crystal	symmetry	experimental value	method	E_form [eV/atom]
B2 RhAl	Pm-3m	formation enthalpy -212.7 kJ/mol (powder, direct synthesis calorimetry)	HSE	-1.36
ZrPd	Cmcm	ZrPd (Cm): formation enthalpy -122.6 kJ/mol (high-temperature mixing calorimetry at 1400 K)	OFR2	-0.69
monoclinic InCl3	C2/m, #12	formation enthalpy -128.4 kcal/mol (298 K)	r²SCAN	-1.39
cubic Laves phase HfCo2	-	formation enthalpy -118.2 kJ/mol (298 K, direct synthesis calorimetry)	GGA-PBEsol	-0.40
cryolite-type K3YF6	P21/c, #14	-	HSE06+D3	-3.53
spinel LiTi2O4	Fd-3m	-	r2SCAN+U	-3.07
Ir3Ge7-type Mo3Sb7	-	-	PBE+D3	-0.06
2H-WSe2	-	formation enthalpy -185.3 kJ/mol (298 K)	OFR2	-0.60
rock-salt TmAs	Fm-3m, #225	formation enthalpy -72.8 kcal/mol (NaCl structure)	DFT-LDA	-1.57
CsAg5Te3	P42/mnm	-	HSEsol	-0.39
B2 TiCo	Pm-3m	formation enthalpy -82.6 kJ/mol, or -0.428 eV/atom (298 K, direct synthesis calorimetry)	GGA-PBE	-0.40
rhombohedral Th3N4	R-3m, #166	formation enthalpy -1300 kJ/mol (298 K)	OFR2	-1.78